Computed values

crystal; symmetry; case; functional; volume [A^3/atom]; experimental value
In2Ga3N3As2; R3m; -; rev-vdW-DF2; 17.1; -
YIn3Ga2N6; P3m1; -; r2SCAN meta-GGA; 11.9; -
2H-AuAlO2; P63/mmc; -; DFT-LDA; 10.7; -
ordered In0.5Al0.5; Cmmm; -; DFT-LDA; 20.6; -
ordered Mg0.5Zn0.5Se; R3m; -; DFT (PBEsol); 24.2; -
TiVO4; Cmmm; -; BLYP; 10.7; -
Ag3Cu2Cl5; C2/m; biaxial ε∥ = -1%, (010) plane; SevenNet-l3i5 (machine-learned potential); 23.9; -
Sc5InN6; P-3m1; -; DFT-LDA; 11.1; -
Hg4Zn4S7Se; P3m1; -; r²SCAN+D3(BJ); 22.7; -
Sr2MnCoO6; P4/mmm; -1.6% biaxial strain in the (100) plane; MACE-MPA-0 (machine-learned potential); 11.5; -
MoPdGe; P4/nmm; -; rSCAN; 15.8; -
In2GaAlP4; P3m1; P3m1 order with 20% unlike pairs; DFT (PBE); 23.5; -
La3NbO7; Cmcm; -1.2% uniaxial strain along [100]; PET-MAD-S 1.6 (machine-learned potential); 14.8; unstrained La3NbO7 (Cmcm): volume 15.01 Å³/atom (diffraction)
CsKHCl; P4mm; -; DFT (PBEsol); 32.9; -
InBPAs; Pm; -; PET-OMat-S (machine-learned potential); 19.4; -
LaPbAlNbO6; F-43m; P = 5 GPa; MACE-MPA-0 (machine-learned potential); 12.1; -